Calculated properties

formula & symmetry & functional & result & lab value \\
\hline
CaZnGe & P-6m2 & DFT-r2SCAN & plasma energy 2.2 eV; root mean square Fermi speed 0.36 ×10⁶ m/s; states of both spins at Fermi level 0.32 per eV per atom; electron phonon coupling lambda 0.50; transport electron phonon coupling 0.57; phonon energy below which half of the transport coupling lies 10 meV & - \\
SrSnP & P4/nmm & PBEsol+SOC & plasma energy (a) 4.8 eV; plasma energy (c) 2.1 eV & - \\
Sc$_{4}$As$_{3}$Se & Cmmm & DFT-r2SCAN & plasma energy 3.8 eV; root mean square Fermi speed 0.69 ×10⁶ m/s; states of both spins at Fermi level 0.24 per eV per atom; electron phonon coupling lambda 0.18; transport electron phonon coupling 0.22; phonon energy below which half of the transport coupling lies 26 meV & - \\
HfZrC$_{2}$ & R-3m & DFT-r2SCAN & plasma energy (a) 3.4 eV; plasma energy (c) 3.5 eV & - \\
Hf2ZrN & Cmmm & DFT-r2SCAN & plasma energy (a) 3.0 eV; plasma energy (b) 3.8 eV; plasma energy (c) 4.3 eV & - \\
NaCl-type SnAs & - & DFT-r2SCAN & plasma energy 8.8 eV; root mean square Fermi speed 1.51 ×10⁶ m/s; states of both spins at Fermi level 0.31 per eV per atom; electron phonon coupling lambda 0.55; transport electron phonon coupling 0.63; phonon energy below which half of the transport coupling lies 15 meV & electron–phonon coupling constant = 0.62 (by McMillan's formula, from transport and heat capacity measurements) \\
SrAg$_{2}$ & Imma & DFT-r2SCAN & plasma energy 4.6 eV; root mean square Fermi speed 0.77 ×10⁶ m/s; coupling weighted logarithmic mean phonon energy 8.7 meV; coupling weighted root mean square phonon energy 10 meV; lambda times mean square phonon energy 21 meV²; phonon energy below which half of lambda lies 8.4 meV & - \\
ZrCo$_{2}$Si$_{2}$ & I4/mmm & DFT-r2SCAN & plasma energy 4.4 eV; root mean square Fermi speed 0.49 ×10⁶ m/s; states of both spins at Fermi level 0.41 per eV per atom; electron phonon coupling lambda 0.21; transport electron phonon coupling 0.23; phonon energy below which half of the transport coupling lies 21 meV & - \\
Ti$_{3}$Si$_{2}$ & P4/mbm & DFT-r2SCAN & plasma energy 3.5 eV; root mean square Fermi speed 0.31 ×10⁶ m/s; states of both spins at Fermi level 0.72 per eV per atom; electron phonon coupling lambda 0.32; transport electron phonon coupling 0.36; phonon energy below which half of the transport coupling lies 26 meV & - \\
Nb2InC MAX phase & P63/mmc & DFT-r2SCAN & plasma energy 4.2 eV; root mean square Fermi speed 0.50 ×10⁶ m/s; states of both spins at Fermi level 0.43 per eV per atom; electron phonon coupling lambda 0.39; transport electron phonon coupling 0.41; phonon energy below which half of the transport coupling lies 22 meV & - \\
ZrVP & Pnma & DFT-r2SCAN & plasma energy (a) 2.9 eV; plasma energy (b) 2.5 eV; plasma energy (c) 2.8 eV & - \\
NaZr$_{2}$AsTe$_{2}$ & R-3m & PBEsol+SOC & plasma energy 2.8 eV; root mean square Fermi speed 0.48 ×10⁶ m/s; states of both spins at Fermi level 0.33 per eV per atom; electron phonon coupling lambda 0.45; transport electron phonon coupling 0.61; phonon energy below which half of the transport coupling lies 10 meV & - \\
EuTl$_{2}$ & P6$_{3}$/mmc & DFT-PBEsol & plasma energy (carriers by spin, each) 1.3 eV; states at Fermi level (carriers by spin, each) 0.15 per eV per atom; electron phonon coupling lambda (carriers by spin, each) 0.15; transport electron phonon coupling (carriers by spin, each) 0.17 & - \\
TiTaN & P3m1 & DFT-r2SCAN & plasma energy 3.4 eV; root mean square Fermi speed 0.47 ×10⁶ m/s; states of both spins at Fermi level 0.25 per eV per atom; electron phonon coupling lambda 0.21; transport electron phonon coupling 0.22; phonon energy below which half of the transport coupling lies 29 meV & - \\
Sn$_{4}$As$_{3}$ & R-3m & PBEsol+SOC & plasma energy (a) 6.0 eV; plasma energy (c) 4.0 eV & - \\
Zr2Pd2CuAgIn2 & P-4m2 & DFT-r2SCAN & plasma energy 3.7 eV; root mean square Fermi speed 0.50 ×10⁶ m/s; coupling weighted logarithmic mean phonon energy 9.7 meV; coupling weighted root mean square phonon energy 12 meV; lambda times mean square phonon energy 55 meV²; phonon energy below which half of lambda lies 9.1 meV & - \\
Zr$_{8}$RhPd$_{3}$ & P4/mmm & DFT-r2SCAN & plasma energy 4.0 eV; root mean square Fermi speed 0.42 ×10⁶ m/s; coupling weighted logarithmic mean phonon energy 12 meV; coupling weighted root mean square phonon energy 14 meV; lambda times mean square phonon energy 100 meV²; phonon energy below which half of lambda lies 10 meV & - \\
YZr$_{2}$N$_{3}$ & I4/mmm & DFT-r2SCAN & plasma energy (a) 6.7 eV; plasma energy (c) 5.3 eV & - \\